DFT results

1. GaB2N2As [Cm]: PET-MAD-S 1.6+D3(BJ) (machine-learned potential) (remark: without LO-TO splitting) highest Γ-point phonon frequency 900 1/cm
2. FeNiP4 [P2/m]: r²SCAN (remark: doubtful: it includes the strain energy of another functional's geometry) enthalpy of formation -0.41 eV/atom
3. Bi2O3 [R-3c]: MACE-MPA-0 (machine-learned potential) enthalpy of formation -1.37 eV/atom [measured: Bi2O3 (P21/c): formation enthalpy -138 kcal/mol (298 K)]
4. awaruite (Ni3Fe), (111) face, 8.1 Å film: GGA-PBE mean density of states in a window of roughly ±0.2 eV centred on EF 0.812 states/eV per atom, highest spin moment of any atom 2.911 μ_B
5. ScBi2FeO6 [R3], neutral missing bismuth atom (v_Bi) (site 1 of 2), 30-atom cell, from the pure elements: GGA-PBE defect formation enthalpy ΔHf 3.65 eV
6. MnGa4 [R-3m], iron substituting for manganese (Fe_Mn), 1 in 6: GGA-PBE cell parameter a 7.928 Å, length of lattice vector c 4.853 Å, average distance from the dopant site to its 8 nearest neighbors 2.424 Å, ΔV/V (per-atom volumes) -0.288 %
7. tetragonal HfO2: HSE calculated bandgap 6.33 eV [measured: HfO2 (phase not stated): band gap 5.65 eV (indirect)]
8. cubic AlSb, (110) face, 4.4 Å film: r²SCAN IP 5.39 eV [measured: ionisation energy 5.22 eV (single crystal, (110) face, 2e+17 carriers per cm³, 300 K, p-type, photoemission threshold)]
9. Si4Ge3C [P-43m]: PBE+D2 mean density of states in a window of roughly ±0.4 eV centred on EF 0.088 states/eV per atom, enthalpy of mixing ΔH_mix from the F-43m end members SiGe and SiC 252.3 meV atom⁻¹
10. MgCd2Pr [Fm-3m]: GGA-PBEsol net magnetic moment μ 0.58 μB/atom
11. 2H-MoTe2 [P63/mmc], sheet, 2 layers: HSE06@PBE IP 4.92 eV [measured: MoTe2 (P63/mmc): ionisation energy 4.9 eV ((0001) face, photoemission)]
12. Ag3LiCd2 [P-3m1]: GGA-PBEsol (remark: doubtful) enthalpy of mixing ΔH_mix from the Pm-3m end members AgCd and AgLi -30.69 meV atom⁻¹
13. Cr2O3 [R-3c], neutral H interstitial, 40-atom cell: LDA total magnetic moment per cell 1 μ_B, highest spin moment of any atom 3.142 μ_B
14. Mo3Ir [Pm-3n]: LDA mean density of states in a window of roughly ±0.4 eV centred on EF 1.078 states/eV per atom
15. theta-Al2Cu [I4/mcm], (100) surface, 15.2 Å film: GGA-PBE avg. NN distance rNN 2.512 Å, distance between the top and bottom atomic planes of the slab 13.66 Å
16. ordered WS1.5Te0.5 [Pmc21], two-dimensional crystal, 1 layer: r2SCAN+D3(BJ) (remark: doubtful) IP 5.00 eV
17. hexagonal Gd2O3 [P-3m1]: GGA-PBEsol average volume per atom 13.9 Å3/atom [measured: Gd2O3 (Ia-3): volume 15.80 Å³/atom (293 K, diffraction)]
18. BaMg2Bi2 [P-3m1], lanthanum substituting for barium (La_Ba), 1 in 6: GGA-PBE cell parameter a 4.931 Å, length of lattice vector c 8.159 Å, average distance from the dopant site to its 6 nearest neighbors 3.434 Å, ΔV/V (per-atom volumes) -1.147 %
19. AuH4CoO4 [P-1], sheet, 1 layer: GGA-PBEsol (remark: doubtful: it includes the strain energy of another functional's geometry) enthalpy of formation -0.78 eV/atom
20. In2Sn [C2/m]: GGA-PBEsol average volume per atom 25.7 Å3/atom
21. In2Al5 [C2/m], (100) face, 8.9 Å film: LDA avg. NN distance rNN 2.800 Å, distance between the top and bottom atomic planes of the slab 8.111 Å, minimum interatomic distance 2.715 Å
22. In3Al2P5 [Imm2]: HSE06@PBE calculated bandgap 1.89 eV [measured: In3Al2P5 (alloy, P63mc): band gap 2.23 eV (nanostructure, 300 K, photoluminescence)]
23. Sn4Ge3 [C2/m], (001) surface, 18.5 Å film: r²SCAN mean density of states in a window of roughly ±0.2 eV centred on EF 0.455 states/eV per atom
24. GeSi3O8 [Cmmm], Nb substituting for Ge, 1 in 4: GGA-PBE cell parameter a 6.050 Å, unit cell dimension b 6.142 Å, length of lattice vector c 5.555 Å, average distance from the dopant site to its 6 nearest neighbors 1.999 Å, ΔV/V (per-atom volumes) 1.790 %
25. Al2O3, thin (0001)-oriented layer, about 9 Å thick, with Sc for the outermost Al: HSE calculated lowest direct bandgap 2.820 eV
26. ordered Ga0.6Al0.4As0.4Sb0.6 [Cm]: GGA-PBEsol softest optical mode frequency at q = 0 (negative if unstable) 49.01 1/cm
27. ordered Sc0.25In0.5Ga0.25N [P3m1]: mBJ calculated largest gap near EF 1.744 eV, calculated HOMO-LUMO gap 1.744 eV
28. rock-salt ScSb, (001) face, 8.8 Å film: GGA-PBEsol (remark: doubtful: it includes the strain energy of another functional's geometry) γ_surf 0.68 J/m^2
29. NbW7C8 [Fm-3m]: PET-OMat-S (machine-learned potential) compression modulus 378 GPa
30. TaWCN [Pmm2]: GGA-PBEsol cell parameter a 2.847 Å, unit cell dimension b 2.921 Å, length of lattice vector c 5.051 Å
31. ordered Sn1.5Si5.5C [Cm]: MACE-MPA-0 (machine-learned potential) compression modulus 66 GPa
32. ordered In0.5Ga0.5P0.5As0.5 [R3m], (11-20) face, 8.3 Å film: LDA E_vac − E_CBM 4.26 eV